Computed values

Cr4B6O15 [P1]; PBE+U; lattice parameter along the a axis 6.703 Å; unit-cell parameter b 7.298 Å; cell parameter along the c axis 7.298 Å
tetragonal europium ruthenium germanide Eu2Ru5Ge9 [I4/mmm, #139]; PBE+U; lattice parameter along the a axis 6.182 Å; cell parameter along the c axis 14.30 Å
orthorhombic Si5C3Ge2 [Imm2, #44]; DFT-LDA; lattice parameter along the a axis 3.101 Å; unit-cell parameter b 3.601 Å; cell parameter along the c axis 25.42 Å; calculated density 3.765 g cm⁻³; mean NN distance 2.008 Å; min. C–1NN distance 1.851 Å
monoclinic iron nickel oxide Fe3NiO6 [Pc, #7]; PBE+U; lattice parameter along the a axis 5.446 Å; unit-cell parameter b 5.033 Å; cell parameter along the c axis 7.569 Å; angle β between the conventional lattice vectors a and c 96.00 degrees
tetragonal LaCa2CP [P4mm, #99], +1.5% biaxial strain in the (001) plane; r²SCAN; lattice parameter along the a axis 4.684 Å; cell parameter along the c axis 5.913 Å; calculated density 3.354 g cm⁻³; mean NN distance 2.497 Å; min. La–1NN distance 2.252 Å; distance from La to its farthest first-shell neighbor 2.252 Å
FeOCl [P2/c], +0.5% uniaxial strain along [100]; rev-vdW-DF2; lattice parameter along the a axis 3.367 Å; unit-cell parameter b 7.784 Å; cell parameter along the c axis 4.919 Å; calculated density 3.724 g cm⁻³; mean NN distance 2.053 Å; min. Cl–1NN distance 2.349 Å; vs measured: unstrained FeOCl (Pmmn): density = 3.606 g/cm³ (single crystal, X-ray density)
trigonal ordered WS1.75Se0.25 [P3m1, #156], at 0.5 GPa; PBE+D3(BJ); lattice parameter along the a axis 3.164 Å; cell parameter along the c axis 24.27 Å; calculated density 8.196 g cm⁻³; mean NN distance 2.417 Å; min. S–1NN distance 2.401 Å; distance from S to its farthest first-shell neighbor 2.409 Å
orthorhombic nickel vanadium arsenide NiVAs2 [Pmn21, #31]; GGA-PBEsol; lattice parameter along the a axis 3.367 Å; unit-cell parameter b 5.539 Å; cell parameter along the c axis 6.147 Å; calculated density 7.517 g cm⁻³; mean NN distance 2.393 Å; min. Ni–1NN distance 2.400 Å
orthorhombic intermetallic Ag3AuCu2Sn2 [Amm2, #38], -2.25% biaxial strain in the (001) plane; GGA-PBEsol; lattice parameter along the a axis 4.493 Å; unit-cell parameter b 5.785 Å; cell parameter along the c axis 10.27 Å; calculated density 11.01 g cm⁻³; mean NN distance 2.768 Å; min. Cu–1NN distance 2.686 Å
MoReS2Se2 [Cm], -2.4% uniaxial strain along [010]; PBE+D3(BJ) (remark: doubtful: the cells may differ in a second way, such as a distortion that only some of them made, so their differences needn't come from the stated change); lattice parameter along the a axis 25.55 Å; cell parameter along the c axis 5.570 Å; calculated density 7.776 g cm⁻³; mean NN distance 2.429 Å; min. Mo–1NN distance 2.391 Å; distance from Mo to its farthest first-shell neighbor 2.570 Å
monoclinic scandium indium nitride Sc2InN3 [C2/m, #12], +1.6% biaxial strain in the (001) plane; DFT-LDA; lattice parameter along the a axis 10.67 Å; unit-cell parameter b 3.226 Å; cell parameter along the c axis 8.942 Å; calculated density 5.929 g cm⁻³; mean NN distance 2.205 Å; min. Sc–1NN distance 2.146 Å
tetragonal intermetallic RuIn3 [P42/mnm, #136], +1.5% uniaxial strain along [110]; GGA-PBE; lattice parameter along the a axis 7.138 Å; cell parameter along the c axis 7.309 Å; calculated density 7.947 g cm⁻³; mean NN distance 2.704 Å; min. Ru–1NN distance 2.684 Å; distance from Ru to its farthest first-shell neighbor 3.155 Å; vs measured: unstrained RuIn3 (P42/mnm): a = 6.995, c = 7.236 Å (powder X-ray diffraction)